DFT results

Calculations on Ni3ZrSr2Sb4 (P-4m2) with DFT (LDA) yield a volume per atom of 21.3 A^3/atom.
Calculations on SrBa3Ge2O8 (Amm2) with DFT (r2SCAN) yield a volume per atom of 14.4 A^3/atom.
With hybrid DFT (HSE06), we obtain for Ru4O5 (Cmcm) a volume per atom of 10.4 A^3/atom.
With rVV10, we obtain for MoTi2SeTe5 (Cm) a volume per atom of 26.7 A^3/atom.
Calculations on Hg3Mg3Se4Te2 (P3m1) (at p = 3 GPa) with DFT (r2SCAN) yield a volume per atom of 28.3 A^3/atom.
With MS2, we obtain for D019 Fe3Ge (P6_3/mmc) (biaxial ε_∥ = -1.2%, (0001) plane) a volume per atom of 11.5 A^3/atom. When unstrained Fe3Ge (P63/mmc) is measured, the volume is 12.21 Å³/atom (diffraction).
Calculations on C8H10N2O6 (P1) (-1.2% axial strain in the [100] direction) with PET-MAD-S 1.6+D3(BJ) (machine-learned potential) yield a volume per atom of 9.0 A^3/atom. Measurements on unstrained C8H10N2O6 (P1) find a volume of 9.63 Å³/atom (293 K, diffraction).
Calculations on Sb8Se9 (R-3m) (biaxial ε_∥ = +1%, (0001) plane) with rev-vdW-DF2 yield a volume per atom of 27.8 A^3/atom.
Calculations on Ga2NiFe4 (R-3m) (biaxial ε_∥ = -1.5%, (0001) plane) with DFT (PBEsol) yield a volume per atom of 11.4 A^3/atom.
Calculations on GdVO4 (P4/nbm) with HSE12s yield a volume per atom of 12.0 A^3/atom. In the lab, GdVO4 (I41/amd) shows a volume of 13.86 Å³/atom (293 K, diffraction).
Calculations on Ga3Co6Fe (P2_1/m) (-3% axial strain in the [100] direction) with DFT (r2SCAN) yield a volume per atom of 11.4 A^3/atom.
Calculations on Ti2W3Ta2 (R-3m) with DFT (r2SCAN) yield a volume per atom of 16.5 A^3/atom.